At the PBEsol level, Co at the Si position (Co_Si) in NiSi (Pmmn, no. 59) (12.5% Co doping) shows a cell parameter a of 2.950 Å, a b of 3.154 Å, a lattice parameter c of 4.764 Å, a mean distance between the dopant and its 6 nearest neighbours of 2.424 Å and a relative variation of the volume per atom of -2.088 %.
According to r2SCAN, Y2Ni2Si (C2/m, no. 12) has a theoretical energy gap of 0.00 eV.
At the rev-vdW-DF2 level, Y4P3Se (I4/mmm) shows a DOS within ~0.4 eV of EF of 0.224 states/eV per atom.
According to EV93, a sheet of NpSeO5 (P21/m, no. 11) (number of layers: 2) (remark: doubtful: the result may owe much to the strain of another method's geometry) has an IP of 5.68 eV.
Experiment gives MnSb2O6 (P321) a band gap of 1.78 eV (nanostructure, photoacoustic spectroscopy) and an ordered moment of 4.12 μB (for Mn, 6 K, neutron powder diffraction). According to HSE06, rosiaite-type MnSb2O6 has a theoretical largest Eg near the Fermi energy of 2.398 eV, a theoretical energy separation between the highest filled and lowest empty states of 2.398 eV and a max. atomic spin moment ms of 4.633 Bohr magnetons.
At the SevenNet-l3i5 (machine-learned potential) level, Hf3Pt2PdZnIn2 (Amm2, no. 38) shows a K0 of 135 GPa.
At the r²SCAN+D3(BJ)-ATM level, a sheet of SbSeCl (C2/m, no. 12) (1-layer-thick film) shows a hole effective mass (harmonic mean over directions) of 0.761 m₀.
According to r2SCAN, Ag at the Ti position (Ag_Ti) in columbite TiO2 (12.5% Ag doping) has a net spin magnetic moment per cell of 1 Bohr magnetons and a max. atomic spin moment ms of 0.348 Bohr magnetons.
According to r2SCAN, La8As3PSe4 (R-3m, no. 166) has a cell parameter a of 8.663 Å and a lattice parameter c of 21.37 Å.
At the PET-MAD-S 1.6 (machine-learned potential) level, AgCu (Cmmm) shows a Hill shear modulus of 35.21 GPa, an isotropic Young's modulus in the Voigt–Reuss–Hill (VRH) scheme of 95.20 GPa, a Hill-averaged Poisson ratio of 0.352, a polycrystalline longitudinal sound velocity of 3.955 km s⁻¹, a transverse wave speed cT in a polycrystalline solid of 1.890 km s⁻¹ and an elastic Debye temperature θD of 259.9 K.
At the HSE12 level, a (110)-oriented La2ZnIn surface (P4/mmm, no. 123) (d_slab = 5.3 Å) shows a theoretical energy gap of 0.00 eV.
According to SCAN+rVV10, Bi3TeSe3 (P21/m, no. 11) has a DOS within ~0.4 eV of EF of 0.325 states/eV per atom.
According to PET-MAD-S 1.6 (machine-learned potential), ordered AgTe0.5S0.5 (Cmc21, no. 36) has a Hill shear modulus of 10.60 GPa, an isotropic Young's modulus in the Voigt–Reuss–Hill (VRH) scheme of 29.28 GPa, a Hill-averaged Poisson ratio of 0.382, a polycrystalline longitudinal sound velocity of 2.977 km s⁻¹, a transverse wave speed cT in a polycrystalline solid of 1.302 km s⁻¹ and an elastic Debye temperature θD of 149.8 K.
At the r²SCAN+rVV10 level, InSbTe2 (P21/m, no. 11) shows a cell volume per atom of 31.3 A^3/atom.
According to HSE03, Mg at the Mn position (Mg_Mn) in MnPdCu4 (F-43m, no. 216) (1 out of 4) has a DOS within ~0.4 eV of EF of 0.291 states/eV per atom, a spin polarization around the Fermi energy of -5.49 %, a net spin magnetic moment per cell of 14.14 Bohr magnetons and a max. atomic spin moment ms of 4.541 Bohr magnetons.
At the r²SCAN+rVV10 level, a neutral Mo-on-Ta antisite (site 1 of 2) in ZrTa2MoS8 (Pmm2) (24-atom cell) (remark: doubtful) shows a net spin magnetic moment per cell of 2.995 Bohr magnetons and a max. atomic spin moment ms of 1.163 Bohr magnetons.
When undoped NiC2N2S2 (C2/m) is measured, the band gap is 2.5 eV (powder, diffuse reflectance). At the HISS level, Pt at the Ni position (Pt_Ni) in NiC2N2S2 (C2/m, no. 12) (1 out of 4) shows a theoretical largest Eg near the Fermi energy of 3.167 eV, a theoretical energy separation between the highest filled and lowest empty states of 3.167 eV, a net spin magnetic moment per cell of 6 Bohr magnetons and a max. atomic spin moment ms of 1.647 Bohr magnetons.
At the PBEsol level, LaInSe2 (R-3m, no. 166) shows an elastic modulus C44 of 24.96 GPa, a Hill-averaged Poisson ratio of 0.281, a polycrystalline longitudinal sound velocity of 3.387 km s⁻¹, a transverse wave speed cT in a polycrystalline solid of 1.869 km s⁻¹ and an elastic Debye temperature θD of 198.9 K.
According to r2SCAN, a neutral Nb-on-Ti antisite defect (Nb_Ti) in Ti2NbAl9 (I4/mmm, no. 139) (calculated in a cell of 48 atoms) has a DOS within ~0.4 eV of EF of 0.314 states/eV per atom.
At the HSE06 level, IrPtGe2 (P21/m, no. 11) (remark: doubtful: it includes the strain energy of another functional's geometry) shows an E_f of -0.59 eV atom⁻¹.
At the r2SCAN level, W at the Ta position (W_Ta) in HfTa2Nb2C5 (R-3m, no. 166) (1 out of 8) shows a cell parameter a of 3.184 Å, a lattice parameter c of 38.88 Å, a mean distance between the dopant and its 6 nearest neighbours of 2.230 Å and a relative variation of the volume per atom of -0.322 %.
At the optB88-vdW level, a (010)-oriented CsSnFBr2 surface (P21/m, no. 11) (d_slab = 13.1 Å) (remark: doubtful: it includes the strain energy of another functional's geometry) shows a surface energy σ of 0.38 J/m².
At the HSE06 level, Ta3WC4 (C2/m) shows a DOS within ~0.4 eV of EF of 0.287 states/eV per atom.
At the HSE06+D3(BJ) level, a sheet of AlPSe3 (R3, no. 146) (1-layer-thick film) (remark: doubtful) shows an IP of 4.88 eV.
At the LDA level, a neutral C interstitial in Ca2Ir3ZnGa4 (P-4m2) (30-atom cell, from the pure elements) (remark: doubtful: it includes the strain energy of another functional's geometry) shows an E_form of 1.46 eV.
According to r2SCAN, Ge at the Sb position (Ge_Sb) in Ti4C2SbP (P-6m2, no. 187) (1 out of 4) has a cell parameter a of 3.187 Å, a lattice parameter c of 12.31 Å, a mean distance between the dopant and its 12 nearest neighbours of 3.015 Å and a relative variation of the volume per atom of -1.444 %.
According to HSE06+D3(BJ), a neutral S-on-Mo antisite defect (S_Mo) (site 1 of 3) in Mo3VS5Se3 (P3m1, no. 156) (36-atom cell, chemical potentials of the pure elements) (remark: doubtful: it includes the strain energy of another functional's geometry) has an E_form of 6.31 eV.
At the rVV10 level, Ag substituting for Pb in galena (PbS) (Fm-3m) (1 in 16) (remark: doubtful) shows a substitution energy of 1.48 eV.
At the rVV10 level, a sheet of Ta2NiS4 (P-3m1, no. 164) (number of layers: 2) shows a ⟨dNN⟩ of 2.465 Å, a thickness between the outermost atoms of 21.18 Å and an average spacing between neighboring layers of 12.06 Å.
At the r²SCAN+SOC level, Ba3Mg2In7 (R-3m, no. 166) (remark: doubtful: it includes the strain energy of another functional's geometry) shows an E_f of -0.48 eV atom⁻¹.
At the PBEsol level, a (010)-oriented YHf5N6 surface (C2/m, no. 12) (d_slab = 14.5 Å) (remark: doubtful) shows a DOS within ~0.2 eV of EF of 0.377 states/eV per atom.
At the HSE06 level, a neutral Al-on-Mo antisite (next to 9 Al and 3 Ni) in Mo2NiAl9 (P1) (36-atom cell, from the pure elements) (remark: doubtful: it includes the strain energy of another functional's geometry) shows an E_form of -0.64 eV.